Computed values

Calculations on orthorhombic CaZn₂Cu₃ (Cmmm) with DFT (LDA) yield a calculated energy band gap of 0.00 eV. Experimentally, GeS (Pnma) has a band gap of 1.6 eV. Calculations on rhombohedral germanium monosulfide (GeS) (R3m) with DFT-PBE (remark: doubtful) yield a calculated energy band gap of 0.48 eV. When AlZr (Cmcm) is measured, the band gap is 0 eV (metallic, no gap). Calculations on hexagonal AlZr (P-6m2) with DFT-r2SCAN yield a calculated energy band gap of 0.00 eV. With HSE06@PBE, we obtain for the (1 0 0) monoclinic NaInSeTe surface (C2/m) (4.0 Å slab) a calculated energy band gap of 2.94 eV. When bulk Al4C3 (R-3m) is measured, the band gap is 2.3 eV (single crystal, optical absorption). With rev-vdW-DF2, we obtain for the (11-20) rhombohedral aluminum carbide surface (R-3m) (6.7 Å slab) a calculated energy band gap of 1.41 eV. In the lab, bulk Zr3Al (Pm-3m) shows a band gap of 0 eV (a metal, no gap). Calculations on the (1 1 1) L12 Zr₃Al surface (10.0 Å slab) with DFT (LDA) yield a calculated energy band gap of 0.00 eV. Calculations on tetragonal MgCdO₂ (P4/mmm) with DFT-PBE yield a calculated energy band gap of 0.40 eV. With DFT-PBEsol, we obtain for a (10-10)-cut slab of BaMg₂ (around 11 angstroms thick, outermost magnesium swapped out for indium) a calculated energy band gap of 0.00 eV. Calculations on the (11-20) surface of Mg4SiGe (R-3m) (9.0 Å film) with DFT-PBE yield a calculated energy band gap of 0.43 eV. Calculations on the (0 1 0) orthorhombic InGaAlAs₃ surface (Imm2) (4.2 Å slab) with DFT (LDA) yield a calculated energy band gap of 1.40 eV. Calculations on an atomically thin sheet of monoclinic CdZnCl₄ (P2/m) (N = 3 layers) with PBE0@PBE yield a calculated energy band gap of 5.96 eV. Measurements on AgInSe2 (I-42d) find a band gap of 1.22 eV (chalcopyrite, 300 K, optical absorption). Calculations on chalcopyrite silver indium selenide (I-42d) with optB86b-vdW yield a calculated energy band gap of 0.00 eV. With DFT-r2SCAN, we obtain for the (0 1 0) orthorhombic HfNbC₂ surface (Pmmn) (9.1 Å slab) a calculated energy band gap of 0.00 eV. Experiment gives bulk ZnO (hexagonal, P63mc) a band gap of 3.3 eV. Calculations on the (1 1 0) rock-salt zinc oxide surface (6.1 Å slab) with DFT-PBE (remark: doubtful: the gap is so narrow that the bands may be crossed or inverted) yield a calculated energy band gap of 0.04 eV. Experimentally, Rb2SnCl6 (Fm-3m) has an optical gap of 4.42 eV (powder, diffuse reflectance). Calculations on vacancy-ordered double perovskite rubidium hexachlorostannate with HSE06@PBE yield a calculated energy band gap of 3.83 eV. With DFT-r2SCAN, we obtain for the (0 1 0) monoclinic VMoGe₄ surface (P2₁/m) (3.4 Å slab) a calculated energy band gap of 0.00 eV. Calculations on ZrGeO4 (I41/a) with HSE06@PBE yield a calculated energy band gap of 5.70 eV. As measured, bulk Si3N4 (amorphous) has a band gap of 5.0 eV (298 K). With HSE06@PBE, we obtain for the (0001) beta-silicon nitride surface (7.3 Å slab) a calculated energy band gap of 3.27 eV. With HSE06@PBE, we obtain for the (0 1 0) monoclinic Al₂GeSiO₇ surface (Cm) (7.9 Å slab) a calculated energy band gap of 4.73 eV. Calculations on the (11-20) rhombohedral BeGeAs₂ surface (R3m) (7.7 Å slab) with DFT-PBE yield a calculated energy band gap of 0.30 eV. Calculations on the (11-20) surface of CdHgSeTe (P3m1) (8.9 Å film) with HSEsol yield a calculated energy band gap of 1.71 eV. Experiment gives bulk CsCl (Pm-3m) a band gap of 8.3 eV. With PBE+D3(BJ), we obtain for the (0 0 1) B1 cesium chloride surface (13.8 Å slab) a calculated energy band gap of 4.70 eV. Calculations on the (11-20) surface of In2PAs (R3m) (10.6 Å film) with DFT-HSE06 yield a calculated energy band gap of 1.53 eV. Calculations on the (0 1 0) monoclinic In₃GaAs₂Sb₂ surface (Cm) (6.6 Å slab) with DFT-r2SCAN yield a calculated energy band gap of 0.54 eV.